According to GGA-PBEsol, Ba2 Pb1 S1 Se3 Sn1 (space group Pm) (+2% axial strain in the [001] direction) has a mean atomic volume of 30.8 A^3/atom.

At the HSE12 level, Cd5 Mg1 Te7 Zn1 (space group Cm) shows a calculated bandgap energy of 2.06 eV.

According to r²SCAN, Al1 Ir1 Mg1 Ti1 (space group F-43m) (biaxially strained by +2.4% in the (001) plane) has a mean atomic volume of 15.3 A^3/atom.

At the r²SCAN+D3(BJ) level, In3 Pd2 (space group P-3m1) shows a ΔEf of -0.56 eV atom⁻¹. In experiments on it, the formation enthalpy is -276.2 kJ/mol (powder, 320 K, liquid-tin solution calorimetry).

At the GGA-PBEsol level, Re1 S1 Te1 (space group F-43m) shows a mean atomic volume of 21.0 A^3/atom. Experimentally, it has a volume of 21.11 Å³/atom (296 K, diffraction).

According to EAM (force field), Au3 Ti2 (space group C2/m) has a GH of 24.90 GPa, an isotropic Young's modulus in the Voigt–Reuss–Hill (VRH) scheme of 70.20 GPa, a VRH Poisson's ratio of 0.410, a longitudinal acoustic velocity (polycrystalline average) of 3.563 km/s, a polycrystalline shear wave velocity of 1.393 km/s and a θD from the mean sound velocity of 180.1 K.

According to r²SCAN, Ag1 In1 Li2 (space group F-43m) has an electron-phonon coupling constant λ of 0.408 and a conduction-electron mean free path at 300 K of 12.72 nm.

According to GGA-PBEsol, Cl2 I4 Rb2 Ti1 (space group C2/m) has a lowest Γ-point phonon frequency excluding acoustic modes (imaginary reported as negative) of 15.09 cm^-1.

At the r²SCAN level, L12 Pt3Ti (space group Pm-3m) (remark: doubtful) shows a density of states N(E) averaged over approximately EF ± 0.2 eV of 0.385 states/eV per atom.

According to HSE, CaSc2TiO6 (space group R-3) (remark: without LO-TO splitting) has a highest phonon wavenumber at q = 0 (without LO–TO splitting) of 657 cm^-1.

According to r²SCAN+D3(BJ), Ca1 F6 Na1 Rb2 (space group Fm-3m) (external pressure of 6 GPa) has a calculated bandgap energy of 0.00 eV.

At the r²SCAN level, Mg3BN3 (space group P63/mmc) (-1.5% uniaxial strain along [1-100]) shows a strain averaged over the two transverse directions of 0.470 %.

At the r²SCAN level, Mg2 O5 Te1 (space group Cmcm) shows a mean atomic volume of 12.2 A^3/atom.

According to PBEsol+SOC, Pt1 Zn3 (space group P4/mmm) has a density of states N(E) averaged over approximately EF ± 0.2 eV of 0.277 states/eV per atom and a mean Fermi speed of 8.529 10⁵ m/s.

At the PBEsol+D3(BJ) level, Na2Al2S3Te (space group C2) shows a calculated bandgap energy of 2.95 eV.

At the r²SCAN level, Ba1 In2 P2 (space group R-3m) shows a D_calc of 5.065 g/cm3, a nearest-neighbor distance averaged over all atoms of 2.771 Å, a unit-cell edge length a of 4.201 Å, a c of 27.60 Å and an average of the 6 shortest interatomic distances from the Ba site of 3.219 Å.

At the HSE level, D022 WNi3 (remark: without LO-TO splitting) shows a highest phonon wavenumber at q = 0 (without LO–TO splitting) of 277 cm^-1.

According to PET-OMAD-S (machine-learned potential), As4 Pt4 Zr3 (space group I-42m) has a ΔEf of -0.78 eV atom⁻¹.

According to r²SCAN, Cd1 K2 S1 Te2 Zn1 (space group Cm) has a D_calc of 4.067 g/cm3, a nearest-neighbor distance averaged over all atoms of 2.696 Å, a unit-cell edge length a of 14.30 Å, a b of 4.438 Å, a c of 8.237 Å and a cell angle beta (conventional cell) of 122.0 degrees.

At the WC level, Al1 As2 B1 (space group P-4m2) (biaxially strained by -1% in the (100) plane) shows an energy difference ΔE with respect to the unstrained lattice of 2.702 meV per atom and a ⟨σ∥⟩ (tension positive) of -2.297 GPa.

According to DD-r²SCANH, zinc-blende BeS (space group F-43m) (+1% biaxial strain in the (111) plane) has a calculated bandgap energy of 4.66 eV. Experiment gives unstrained BeS (F-43m) a band gap of 5.5 eV.

At the rigid-ion Morse (force field) level, ordered Si0.5Ge0.5O2 (space group Cm) (remark: doubtful) shows a largest normal-mode wavenumber at the simulation cell's Brillouin-zone center of 1069 cm^-1.

At the evGW0@r²SCAN level, F6 K1 Na1 Ti1 (space group P312) (biaxially strained by +1% in the (10-10) plane) shows a calculated bandgap energy of 11.09 eV.

At the HSE level, Co1 Ga1 Mg1 (space group I4mm) shows a calculated bandgap energy of 0.00 eV.